{"formula": "24R-SiC", "case": "Cl on the C site (site 3 of 8), doped with 3.12% chlorine", "xc": "GGA-PBEsol", "remark": "doubtful", "net spin moment of the cell [μB]": 0.386, "largest spin moment on one atom [μB]": 0.018}
{"formula": "ScZr4", "sg": "#12", "case": "Nb on the Zr site, site fraction 1/24", "xc": "r²SCAN", "density of states within about 0.4 eV of the Fermi level [states/eV per atom]": 1.378}
{"formula": "AgGaSSe", "sg": "I212121", "case": "Hg substituting for Ag, 1 in 10", "xc": "r²SCAN", "calculated widest gap near the Fermi level [eV]": 0.950, "calculated gap between filled and empty levels [eV]": 0.000, "experimental value": "AgGaSSe (alloy, I-42d): band gap 2.33 eV (nanostructure, UV-vis absorption edge extrapolation)"}
{"formula": "BaCo2N2", "sg": "#140", "case": "B on the N site, site fraction 1/12", "xc": "r²SCAN", "substitution energy [eV]": 1.46}